Crystal & Space group & Case & Method & Remark & Result & measured \\
\hline
KHfF$_{5}$ & Immm & - & SevenNet-0 (machine-learned potential) & without LO-TO splitting & highest optical phonon frequency at Γ 576 cm^-1 & - \\
BaNiSn2 & R-3m & - & r²SCAN & - & in-plane ρλ product 16.42 10⁻¹⁶ Ω m²; c-axis resistivity–mean free path product 39.13 10⁻¹⁶ Ω m² & - \\
BeCuF$_{4}$ & P2$_{1}$/c & - & HSE06 & - & crystal density 4.268 g/cc; cell parameter a 5.052 Å; unit-cell parameter b 4.537 Å; length of lattice vector c 5.432 Å; lattice parameter β (conventional cell) 111.8 °; average distance from Be to its 6 nearest neighbors 1.814 Å & - \\
ZrGe & Cmcm & - & SCAN & - & E$_{form}$ -0.9 eV atom⁻¹ & - \\
ScRhPt2 & P4/mmm & uniaxial strain ∥ [100]: +2%, transverse dimensions constant & HSE06 & without LO-TO splitting & highest optical phonon frequency at Γ 235 cm^-1 & - \\
Ti$_{2}$NbSi$_{2}$ & P4/mbm & +1.5% uniaxial strain along [110] & OFR2 & - & atomic volume 15 Å³ per atom & - \\
Al3GaInN5 & Imm2 & - & r²SCAN & - & static dielectric constant κ 117 & - \\
TaRhNi$_{2}$ & P4/mmm & - & PBEsol & - & bulk resistivity at room temperature 10 μΩ cm & - \\
Ta$_{5}$W & C2/m & - & revTPSS & - & electronic density of states near the Fermi level (within about 0.4 eV) 1.133 states/eV per atom & - \\
CaRhN & P4$_{2}$/mmc & - & PBEsol & - & electronic density of states near the Fermi level (within about 0.2 eV) 0.452 states/eV per atom; Hill-averaged shear modulus G$_{H}$ 54.65 GPa; Young's modulus E in the Hill approximation 140.4 GPa; C11 377.6 GPa; C12 74.51 GPa; C13 69.71 GPa & - \\
LaCu2Ga3 & P6/mmm & - & AM05 & - & bulk modulus 105 GPa & - \\
TiVCr$_{4}$ & F$\bar{4}$3m & - & MACE-MPA-0 (machine-learned potential) & - & Hill-averaged shear modulus G$_{H}$ 60.25 GPa; Young's modulus E in the Hill approximation 162.8 GPa; C11 244.6 GPa; C12 151.0 GPa; C44 71.33 GPa; Voigt-Reuss-Hill Poisson ratio ν$_{VRH}$ 0.351 & - \\
In$_{2}$TeSe & P$\bar{6}$m2 & - & r2SCAN+D3(BJ) & - & CBM effective mass 0.09 m_e & - \\
Ag$_{2}$PbSiTe$_{4}$ & I$\bar{4}$2m & on the lattice of Ag2CdSiTe4 & DD-RSH-CAM & - & theoretical E$_{gap}$ 0.6 eV & - \\
PbSn4Te5 & C2/m & - & LDA & - & atomic volume 31 Å³ per atom & - \\
CsPSSe$_{2}$ & Immm & - & r²SCAN & - & E$_{form}$ -0.7 eV atom⁻¹ & - \\
Ca$_{4}$Pt & Pm$\bar{3}$m & on the lattice of Ca4Ni & HSE06 & without LO-TO splitting & highest optical phonon frequency at Γ 227 cm^-1 & - \\
Al$_{7}$AsSb$_{6}$ & R3m & - & PET-MAD-S 1.6 (machine-learned potential) & - & Hill-averaged shear modulus G$_{H}$ 28.08 GPa; Young's modulus E in the Hill approximation 71.57 GPa; C11 94.94 GPa; C12 34.21 GPa; C13 28.16 GPa; C33 104.7 GPa & - \\
ScAl$_{2}$BN$_{4}$ & Pm & - & RPA@r2SCAN & - & E$_{form}$ -1.2 eV atom⁻¹ & - \\
BaLaAg$_{2}$Sb$_{2}$ & P$\bar{3}$m1 & - & HSE06 & - & theoretical E$_{gap}$ 0.0 eV & - \\
Au$_{2}$In$_{3}$Sn & P$\bar{4}$m2 & - & LDA & - & atomic volume 23 Å³ per atom & - \\
RhGe$_{2}$ & Pnnm & - & r2SCAN+rVV10 & - & electronic density of states near the Fermi level (within about 0.2 eV) 0.339 states/eV per atom & - \\
NiGe & P4/nmm & -3% biaxial strain in the (110) plane & PET-MAD-S 1.6 (machine-learned potential) & without LO-TO splitting & highest optical phonon frequency at Γ 352 cm^-1 & - \\
CaSnPb3S5 & Imm2 & - & r²SCAN & doubtful: the cell and its end members may not have kept one structure & ΔH$_{mix}$ relative to CaPb$_{4}$S$_{5}$ (Immm) and CaSn$_{4}$S$_{5}$ (Immm) 3.993 meV per atom & - \\
Mg$_{2}$NbPd$_{3}$ & P4/mmm & - & BEEF-vdW & - & E$_{form}$ -0.5 eV atom⁻¹ & - \\
CoTlSi & P2$_{1}$/m & - & LDA & - & theoretical E$_{gap}$ 0.0 eV & - \\
ZnLa$_{2}$ & P4/mmm & - & MACE-MPA-0 (machine-learned potential) & - & E$_{form}$ -0.2 eV atom⁻¹ & - \\
CsSr$_{2}$O$_{6}$I & R$\bar{3}$ & - & r2SCAN+D4 & - & min. optical phonon freq. at Γ (imag. as negative) 52.01 cm^-1; ε$_{∞}$ (isotropic average) 3.085; directionally averaged long-wavelength refractive index 1.756; birefringence Δn (n$_{e}$ − n$_{o}$) 0.013 & - \\
GaAlN$_{2}$ & P3m1 & - & GW (G₀W₀@PBE) & - & theoretical direct gap E$_{g}$,dir 4.306 eV & - \\
Ca4Zn4SiGe3 & Imm2 & - & HSEsol & - & theoretical E$_{gap}$ 0.0 eV & - \\
NaCaCdP & F-43m & - & MS2 & doubtful: the gap is so narrow that the bands may be crossed or inverted & theoretical direct gap E$_{g}$,dir 0.139 eV & - \\
α-AgAlO$_{2}$ & - & - & HSE06 & - & theoretical E$_{gap}$ 2.8 eV & band gap 3.2 eV (3-layer polytype, powder, diffuse reflectance) \\